We ran PBEsol on Sr2HfTiO6 (space group I4/m) and found that its volume is 13 Å³/atom. When C14 ScFe2 (space group P63/mmc) (-3% biaxial strain in the (10-10) plane) is calculated with PET-OMat-S (machine-learned potential), the energy relative to the unstrained cell is 16.70 meV/atom and the mean in-plane stress, positive in tension is -6.827 GPa. We ran PBEsol on NiAu (space group P4/mmm) (no spin) (remark: doubtful: it includes the strain energy of another functional's geometry) and found that its energy relative to the ferromagnetic start is 1.29 meV per Ni atom. When CdCl2 (space group P-4m2) is calculated with PBE, the computed band gap is 3.0 eV. Measurements on CdCl2 (R-3m) find a band gap of 6.4 eV (single crystal, near-normal-incidence reflectance). When HP3-SiS2 ((001) plane strained biaxially by +0.75%) is calculated with PBE+D3(BJ), the energy relative to the unstrained cell is 0.174 meV/atom and the mean in-plane stress, positive in tension is 0.177 GPa. We ran PBE+U on Mg2ZrSiO6 (space group R3) and found that its computed band gap is 4.7 eV. We ran PET-OMat-S (machine-learned potential) on CrMn2ScN (space group P4/mmm) and found that its lowest optical phonon at the zone centre (negative if imaginary) is 132.3 cm⁻¹. When a sheet of ZrSn3S8 (+0.75% uniaxial strain in its plane, at right angles to a shortest lattice vector) is calculated with r2SCAN, the ionization potential is 7.0 eV. We ran PBE on cubic BaZrO3 and found that its volume is 15 Å³/atom. Experimentally, BaZrO3 (Pm-3m) has a volume of 14.73 Å³/atom (diffraction). When a sheet of MoO3 (+2% biaxial strain in its plane) is calculated with HSE06@PBE, the computed band gap is 3.5 eV. When PbCdS2 (space group Cm) (at 1.5 GPa) is calculated with r²SCAN+rVV10, the longest distance from Pb to its first shell of neighbours is 2.892 Å and the change in volume is -3.261 %. We ran MACE-MPA-0 (machine-learned potential) on 2H-CuAlO2 and found that its bulk modulus is 168 GPa. In experiments on CuAlO2 (R-3m), the bulk modulus is 200 GPa (high-pressure X-ray diffraction). When α-quartz SiO2 (space group P3_221) is calculated with PBEsol (remark: without LO-TO splitting), the highest zone-center phonon is 1140 cm-1. When it is measured, the highest zone-centre phonon is 1157 cm⁻¹ (1.5 K, infrared reflectivity fit). When HfW2TaSi4 (space group Pm) is calculated with PET-OMat-S (machine-learned potential), the lowest optical phonon at the zone centre (negative if imaginary) is 78.67 cm⁻¹. When Al2AsSb (space group P-4m2) (-3% strain along [100], no Poisson relaxation) is calculated with LDA, the electron effective mass is 0.19 m_e. We ran PBEsol on Mg2ScTaO6 (space group P4/mmm) (remark: doubtful) and found that its hole mass (harmonic mean over directions) is 1.736 m_e. We ran PBE+D4 on wurtzite AlP (space group P63mc) and found that its transverse speed of sound in a polycrystal is 4.460 km/s and its elastic Debye temperature is 542.0 K. When AlP (F-43m) is measured, the Debye temperature is 687 K (300 K). We ran r2SCAN on GdCl3 (space group P63/m) and found that its largest spin moment on one atom is 6.766 μB. We ran PBE+D3(BJ) on AuO2 (space group I4_1/amd) and found that its density is 9.058 g/cm³, its mean distance to the nearest neighbour is 2.025 Å, its lattice constant a is 4.197 Å, its lattice constant c is 9.531 Å and its shortest distance from Au to another atom is 2.025 Å. When Sr2SO (space group P4/mmm) is calculated with PBEsol, the computed smallest direct gap is 2.103 eV. We ran r2SCAN on ScTaO4 (space group I4_1/a) (+1.12% shear deformation between [110] and [001]) and found that its hole mass (harmonic mean over directions) is 1.762 m_e, its energy relative to the unstrained cell is 0.069 meV/atom and its shear stress is 0.143 GPa. When 10H-SiC (space group P3m1) (+3.6% biaxial strain in the (0001) plane) is calculated with SevenNet-l3i5 (machine-learned potential), the energy relative to the unstrained cell is 40.36 meV/atom and the mean in-plane stress, positive in tension is 16.40 GPa. We ran revTPSS on CaAl2 (space group Fd-3m) (on the lattice of CaPd2) and found that its density of states within about 0.2 eV of the Fermi level is 0.445 states/eV per atom. When H4MnO2Br2 (space group C2/m) is calculated with PBEsol (remark: not the ground state), the largest spin moment on one atom is 4.434 μB.